First-principles data

GeSb2Te4 (R3m), sheet, 1 layer by PBEsol (remark: doubtful) => E_vac − E_VBM 5.2 eV
InNaCs₂F₆ double perovskite by HSE06@PBE => calculated widest DOS gap near the Fermi level EF 7.490 eV, calculated HOMO-LUMO gap 7.490 eV
Ca₂Cs₂BrCl₅ (I4/mmm) by PBE => electron band mass 0.39 mₑ
HfV2TiO8 (Pm) by MACE-MPA-0 (machine-learned potential) => compression modulus 77 GPa
SrBaF₂ClI (Pm) by PBEsol => V/N 24 Å^3/atom
NbWMo (P3m1), neutral Mo-on-Nb antisite, 27-atom cell, from the pure elements by PBEsol => E_form 0.1 eV
magnesium cadmium zinc oxide (MgCd₂Zn₃O₆) (P31m) by r2SCAN+D4 => calculated band gap 1.1 eV
SnGeS4 (P3m1), Sb substituting for Sn, 1 in 4 by PBE+D3(BJ) => unit-cell parameter a 3.543 Å, lattice parameter c 11.53 Å, doped-site bond distance d_avg, averaged over the 6 nearest neighbours 2.581 Å, volume change per atom -0.120 %
zinc telluride (ZnTe), (110) surface, 6.6 Å thick film by HSE06@PBE => EA 3.4 eV [measured: ZnTe (F-43m): electron affinity = 3.53 eV]
Sn₃Ge₃N₈ (R3̄m), neutral interstitial N, 28-atom supercell by PBEsol0 (remark: doubtful: the moment doesn't fit the electron count, so bands are partly filled on this k-mesh) => calculated HOMO-LUMO gap 0.000 eV, cell spin magnetic moment 0.750 μB, largest local magnetic moment (spin contribution) 0.345 μB
intermetallic NiAl₅ (C2/m), (100) surface, 13.3 Å thick film by LDA => surface formation energy 0.9 J/m2
HfZrSe4 (P-3m1) by r2SCAN+rVV10 => calculated widest DOS gap near the Fermi level EF 0.396 eV, calculated HOMO-LUMO gap 0.396 eV